{"compound": "ThNi", "space_group": "Pnma, No. 62", "measured": "volume 21.84 Å³/atom (diffraction)", "method": "r2SCAN", "volume [Å³/atom]": 21.4}
{"compound": "TaIrZn", "space_group": "Cmcm, No. 63", "method": "r2SCAN", "volume [Å³/atom]": 15.7}